{"formula": "TiWN", "sg": "P31m, trigonal", "xc": "MACE-MPA-0 (machine-learned potential)", "remark": "without LO-TO splitting", "highest zone-center phonon [cm-1]": 452}
{"formula": "layered hexagonal MgMoN₂", "case": "at 3 GPa", "xc": "r²SCAN", "bulk modulus [GPa]": 279}
{"formula": "ZrGaAl2", "sg": "I4/mmm", "case": "at 15 GPa", "xc": "HSE", "remark": "without LO-TO splitting", "highest zone-center phonon [cm-1]": 356}
{"formula": "CrSi2-type TaGe₂", "case": "at 15 GPa", "xc": "HSE", "volume [Å³/atom]": 15, "experimental value": "TaGe2 (P6222) at ambient pressure: volume = 15.79 Å³/atom (diffraction)"}